{"compound": "tetragonal Mg1 O4 Zn3", "space_group": "I-42m", "method": "r²SCAN+rVV10", "cell volume per atom [Å3/atom]": 12}
{"compound": "rhombohedral Dy1 O6 Tm3", "space_group": "R3", "system": "neutral O-site vacancy (V_O)", "method": "r2SCAN", "remark": "4f moments left out", "net magnetic moment of the vacancy supercell relative to the pristine supercell [μ_B]": 0.00}
{"compound": "tetragonal Al32 Co15 Zr12", "space_group": "P4/mmm", "method": "r2SCAN", "enthalpy of formation [eV per atom]": -0.6}
{"compound": "orthorhombic NaTaO3", "space_group": "Pnma", "experimental value": "band gap = 4.0 eV (perovskite, powder, diffuse reflectance)", "method": "r2SCAN", "calculated E_gap [eV]": 3.2}